DFT results

PBEsol gives the (100) surface of NbW3Mo6 (space group P21/m) (14.9 Å film) a calculated band gap E_g of 0.00 eV.
HSE06 predicts that InGa₂PAs₂ (space group P3m1, no. 156) has a calculated maximum gap around the Fermi energy of 0.697 eV and a calculated highest occupied to lowest unoccupied eigenvalue gap of 0.697 eV.
LDA predicts that substitutional vanadium on the Sn site (next to 4 S and 2 Se) in Nb₂Sn₃S₆Se₄ (space group P1, no. 1) (site fraction 1/6) (remark: doubtful: it includes the strain energy of another functional's geometry) has a substitution energy of -0.79 eV.
HSEsol predicts that a sheet of BaSeS (space group Cmcm) (3 layers) has a calculated band gap E_g of 1.87 eV.
r²SCAN+rVV10 predicts that Zr3TaSe7Te (space group Cm) has a volume of 25.4 Å³ per atom.
OFR2 gives the neutral v_As defect in SrRh₆SiAs₃ (space group P-6m2, no. 187) (supercell of 33 atoms) a density of states within about 0.4 eV of the Fermi energy of 0.475 states/eV per atom.
DD-PBE0 predicts that the Cd_Hg defect (3-fold site) in BaHgSe₂ (space group Pmc2₁, no. 26) (doped with 12.5% cadmium) has a calculated maximum gap around the Fermi energy of 1.739 eV and a calculated highest occupied to lowest unoccupied eigenvalue gap of 1.739 eV. As measured, undoped BaHgSe2 (Pmc21) has a band gap of 1.56 eV (optical diffuse reflectance spectroscopy).
EAM (force field) gives Ti₂Ta₅ (space group I4/mmm, no. 139) a Hill-averaged shear modulus G_H of 58.16 GPa, an E_VRH of 155.4 GPa, a C11 of 210.5 GPa, a C12 of 137.0 GPa, a C13 of 133.6 GPa and a C33 of 194.2 GPa.
LDA gives the (101) surface of Ti4GeSi (space group P4/mcc) (5.8 Å film) a density of states within about 0.2 eV of the Fermi energy of 1.153 states/eV per atom.
vdW-DF-cx gives the (110) surface of TlInF₃ (space group C2/m, no. 12) (thickness t = 12.5 Å) an ionization potential (IP) of 5.82 eV.
HSE06 predicts that the neutral v_In defect in Sr₃Pd₇In₂ (space group C2/m, no. 12) (supercell of 36 atoms) has a density of states within about 0.4 eV of the Fermi energy of 0.320 states/eV per atom.
HSE06 predicts that the (0001) surface of Ti₃W₄ (space group R-3m, no. 166) (thickness t = 6.3 Å) has a calculated band gap E_g of 0.00 eV.
PBEsol predicts that CsRbTe (space group P4/nmm) has a calculated maximum gap around the Fermi energy of 1.880 eV and a calculated highest occupied to lowest unoccupied eigenvalue gap of 1.880 eV.
r²SCAN gives ZrTiCu₂Si₄ (space group P4mm, no. 99) a volume of 14.5 Å³ per atom.
PBEsol gives the (100) surface of Mn₅ZnGa₂ (space group I4/mmm, no. 139) (thickness t = 7.5 Å) (remark: doubtful) a calculated band gap E_g of 0.00 eV.
r²SCAN predicts that Ta₃Co₆AsP₅ (space group P31c, no. 159) (dopants on mutually distant sites) has a minimum As–As separation of 6.872 angstrom.
r²SCAN gives LaBi2AlO6 (space group R3) a unit cell dimension a of 5.873 angstrom and a lattice parameter c of 14.47 angstrom.
PBEsol+DMFT predicts that the Na_Ca defect in CaCo₂As₂ (space group Cmme, no. 67) (site fraction 1/6) has a max. long-lived d moment (PM state) of 0.355 μ_B and a maximum equal-time d-shell moment of 1.446 μ_B.
BEEF-vdW predicts that Nb₆RhAu (space group Pm-3, no. 200) has a density of states within about 0.4 eV of the Fermi energy of 1.044 states/eV per atom.
r²SCAN gives AgInTe2 (space group I-42d) a unit cell dimension a of 6.515 angstrom and a lattice parameter c of 12.84 angstrom. Experiment gives it a = 6.42, c = 12.59 Å (chalcopyrite, 298 K).
r²SCAN predicts that O substituting for N in Zr4N (space group Pm-3m) (1 in 8) has a unit cell dimension a of 4.562 angstrom, an avg. dopant–NN distance (6 neighbors) of 2.305 angstrom and a volumetric strain based on volume per atom of -0.153 %.
PBEsol predicts that Mg₂AlGa₃Ge₂N₈ (space group Cm, no. 8) has an absorption edge at α = 10 μm⁻¹ of 3.408 eV, a reflectance (589 nm) of 18.60 %, a refractive index at 589 nm of 2.507, an extinction coefficient κ (λ = 589 nm) of 0.142, a refractive index at 193 nm of 2.806 and an extinction coefficient κ (λ = 193 nm) of 1.428.
PBEsol gives MnFeS3 (space group P21/m) a shortest interatomic distance of 2.165 angstrom.
HSE12s predicts that the (11-20) surface of CdHgS2 (space group P3m1) (6.2 Å film) has an ionization potential (IP) of 6.54 eV.
TM gives the neutral v_Zr defect in ZrGaAl₂ (space group P4/mmm, no. 123) (32-site supercell, all Δμ = 0 relative to the elemental phases) (remark: doubtful: it includes the strain energy of another functional's geometry) a ΔE_f of 1.90 eV.
HSE06+D3(BJ) gives the P_S defect (site 1 of 3) in MoReS₃Te (space group Pm, no. 6) (doped with 8.33% phosphorus) (remark: doubtful: the cells may differ in a second way, such as a distortion that only some of them made, so their differences needn't come from the stated change) a density of states within about 0.4 eV of the Fermi energy of 0.201 states/eV per atom.
r²SCAN gives SrAu2P (space group I-4m2) a softest optical mode frequency at q = 0 (negative if unstable) of 65.66 cm⁻¹.
PBEsol predicts that the neutral La_Zn defect in LaZnGa₃ (space group I4mm, no. 107) (25-site supercell, all Δμ = 0 relative to the elemental phases) has a ΔE_f of 2.77 eV.
optPBE-vdW predicts that the neutral v_Sc defect in ScPd₂Ag (space group P4/mmm, no. 123) (supercell of 32 atoms) has a density of states within about 0.4 eV of the Fermi energy of 0.177 states/eV per atom.
r²SCAN predicts that the (0001) surface of CrRh₂ (space group P6₃/mmc, no. 194) (thickness t = 6.4 Å) (remark: doubtful) has a work function Φ of 4.67 eV.
LDA gives Hf4Mn3Ir (space group Pmmm) a density of states within about 0.4 eV of the Fermi energy of 1.022 states/eV per atom, a spin polarisation near the Fermi level of -18.31 % and a highest spin magnetic moment among all atomic sites of 0.322 μ_B.
PET-OMAD-S (machine-learned potential) predicts that the (11-20) surface of Hg₂ZnTe₃ (space group P3m1, no. 156) (thickness t = 4.5 Å) has a surface energy γ of 0.16 J m-2.